Calculated properties

With GGA-PBE, we obtain for alpha-Ga2O3(0001) (t_film = 9.0 Å) an electron affinity of 4.1 eV. Experimentally, Ga2O3 (C2/m) has an electron affinity of 4 eV.

Calculations on LaSbO4 (Cmc21) with HSE yield a computed band gap of 4.0 eV.

Calculations on a slab cut parallel to the (11-20) plane of CdSiAs2 (roughly 8 angstroms thick, using the ordered phase's crystallographic axes, outermost arsenic atoms replaced by antimony) with PW91 yield an ionization potential of 4.6 eV.

With GGA-PBEsol, we obtain for intermetallic PdMg3 (Pm-3m) a volume of 18 Å³ per atom. Experiment gives PdMg3 (P63cm) a volume of 19.39 Å³/atom (293 K, diffraction).